Task: estimate the LDA result for WMnAl [I4mm].
Answer: theoretical band gap 0.00 eV

Q: What does HSE12 give for SnGe$_{2}$Se$_{6}$ [C2/c]?
A: The theoretical band gap is 2.42 eV.

Task: estimate the HSE06+D3(BJ) result for GaSnSe$_{3}$ [P$\bar{3}$1m] (-0.75% isotropic strain within the (0001) plane).
Answer: theoretical band gap 0.64 eV

Q: What does MN15-L give for Cs2AgRhF6 [Fm-3m]?
A: The theoretical band gap is 2.30 eV.

Task: estimate the HSE06 result for ordered Na$_{0.5}$Li$_{0.5}$SrCl$_{3}$ [R3].
Answer: theoretical band gap 6.77 eV

Task: estimate the PBEsol+DMFT result for W2NbIr [P42/mmc].
Answer: theoretical band gap 0.00 eV

Q: What does HSE06 give for BaGa$_{2}$B$_{2}$O$_{7}$ [R32]?
A: The theoretical band gap is 5.71 eV.

Q: What does HSE06 give for magnesium oxide [R3m] (using the ZnO cell parameters)?
A: The theoretical band gap is 5.25 eV.
In experiments on unstrained MgO (rock-salt, Fm-3m), the band gap is 8.0 eV (approximate value).

Task: estimate the r²SCAN+SOC result for B$_{5}$Bi$_{2}$As$_{2}$Sb [R3m] (-1% isotropic strain within the (0001) plane).
Answer: theoretical band gap 0.23 eV

Q: What does vdW-DF-cx give for MgPd$_{5}$Te [P4/mmm]?
A: The theoretical band gap is 0.00 eV.

Task: estimate the GGA-PBEsol result for IrNi [Pmmn] (using the IrRh cell parameters).
Answer: theoretical band gap 0.00 eV

Q: What does TPSSh give for PbZn$_{3}$Se$_{2}$STe [Cm]?
A: The theoretical band gap is 1.74 eV.

Q: What does B3PW91 give for ordered Cd$_{0.5}$Hg$_{0.5}$Se$_{0.5}$S$_{0.25}$Te$_{0.25}$ [Pm] (remark: doubtful: the run may have ended in a false, metastable or unconverged electronic or spin state)?
A: The theoretical band gap is 0.36 eV.

Task: estimate the r²SCAN+rVV10 result for Hf$_{2}$N$_{2}$Se [P$\bar{3}$m1].
Answer: theoretical band gap 0.92 eV

Q: What does HSE12s+SOC give for vanadium diboride [R$\bar{3}$m] (using the CrB$_{2}$ cell parameters)?
A: The theoretical band gap is 0.00 eV.
As measured, unstrained VB2 (P6/mmm) has a band gap of 0 eV (a metal, no gap).

Task: estimate the PBE0+SOC result for Ag$_{2}$TiSe$_{3}$ [Imm2].
Answer: theoretical band gap 2.25 eV

Q: What does HSEsol give for Zr$_{4}$CN [Cmmm] (+1% isotropic strain within the (010) plane)?
A: The theoretical band gap is 0.00 eV.

Q: What does r²SCAN give for NbNi$_{4}$Ga [C2/m] (biaxially strained by +2% in the (010) plane, cell otherwise fixed)?
A: The theoretical band gap is 0.00 eV.

Q: What does RS-DDH+SOC give for ordered Mg$_{0.75}$Hg$_{0.25}$Te [P$\bar{4}$3m]?
A: The theoretical band gap is 1.88 eV.

Task: estimate the r²SCAN+SOC result for HgIn4Sb4Se [R3m].
Answer: theoretical band gap 0.00 eV

Task: estimate the BEEF-vdW result for Ni$_{6}$GeSi$_{2}$ [P$\bar{6}$].
Answer: theoretical band gap 0.00 eV

Task: estimate the HSE06 result for CaScZn4 [Pmmm] (+2% biaxial strain in the (001) plane).
Answer: theoretical band gap 0.00 eV

Task: estimate the mTASK result for Mn2CoGa [P4mm].
Answer: theoretical band gap 0.00 eV
In experiments on Mn2CoGa (F-43m), the band gap is 0 eV (metallic, no gap).

Q: What does LDA give for Pb3CdSe4 [R-3m]?
A: The theoretical band gap is 0.40 eV.